ZrPt3S8 (space group P-3m1) | r2SCAN+rVV10 | cell volume per atom: 19.6 Å^3/atom
Mg₄CsP₂As (space group No. 123) | r2SCAN | min. optical phonon freq. at Γ (imag. as negative): 40.52 cm^-1 | average lattice thermal conductivity at 300 K: 3.144 W/m-K | κ_lat ⊥ c at 300 K: 4.260 W/m-K | c-axis component of the lattice thermal conductivity tensor at 300 K: 0.911 W/m-K | lattice thermal conductivity (κxx + κyy + κzz)/3 at 300 K with one isotope per element: 3.211 W/m-K
GaFe (space group No. 221) | PBEsol | cell volume per atom: 11.6 Å^3/atom; vs expt.: GaFe (R-3m): volume = 13.33 Å³/atom (diffraction)
LiCrSe2 (space group R3m) | PBEsol+SOC | net magnetization: 0.75 μB per atom